DFT results

Compound & Symmetry & System & Method & Mean atomic volume [Å3/atom] & measured \\
\hline
2H-SnS2 & P-3m1 & - & PBEsol+D3 & 21.9 & - \\
Mg6N2PSb & P4/mmm & -2.4% uniaxial strain along [110] & SevenNet-0 (machine-learned potential) & 15.5 & - \\
Sn$_{3}$Si$_{4}$Ge$_{7}$ & R3m & biaxially strained by +1.5% in the (0001) plane & r²SCAN & 25.0 & - \\
InYN$_{2}$ & P4/mmm & - & GGA-PBEsol & 13.6 & - \\
VZrSe$_{4}$ & Pc & biaxially strained by -1.2% in the (001) plane & GGA-PBEsol & 20.9 & - \\
cubic perovskite ZrPbO$_{3}$ & - & relaxed from Pm-3m & SevenNet-l3i5 (machine-learned potential) & 14.9 & ZrPbO3 (Pbam): volume = 14.25 Å³/atom (300 K, diffraction) \\
24R-ZnS & - & -1% uniaxial strain parallel to [0001] & Stillinger-Weber (force field) & 19.7 & unstrained ZnS (8-layer polytype, P63mc): volume = 19.71 Å³/atom (diffraction) \\
InCuCs$_{2}$Cl$_{6}$ & Fm-3m & - & r²SCAN & 26.7 & - \\
Ni$_{2}$AsSb & P-6m2 & P = 6 GPa & GGA-PBEsol & 14.8 & - \\
BiSb3S3Te3 & R3m & -3% uniaxial strain along [100] & PET-OMat-S+D3(BJ) (machine-learned potential) & 28.0 & - \\
AlGa$_{2}$N$_{2}$P & P3m1 & biaxially strained by +1.5% in the (0001) plane & GGA-PBE & 14.4 & - \\
PbAu$_{2}$P$_{2}$ & Cmcm & - & GGA-PBE & 21.7 & volume = 20.64 Å³/atom (diffraction) \\
AlGa$_{3}$P$_{2}$As$_{2}$ & Amm2 & -1.2% uniaxial strain parallel to [010] & PET-OMat-S+D3(BJ) (machine-learned potential) & 21.4 & - \\
AlGaN$_{2}$ & F-43m & - & GGA-PBE & 11.2 & - \\
simple cubic Si & - & P = 5 GPa & GFN1-xTB (tight binding) & 16.7 & Si (Fd-3m) at ambient pressure: volume = 20.02 Å³/atom (298 K, diffraction) \\
CoCu2 & Fm-3m & - & WC & 13.3 & - \\